DFT results

Q: What does HSEsol give for LaRbS₂ in R3̄m?
A: The volume is 29.9 Å³ per atom.
When it is measured, the volume is 30.54 Å³/atom (293 K, diffraction).

Task: estimate the DFT (r2SCAN) result for PtSnS in Pca21.
Answer: volume 19.5 Å³ per atom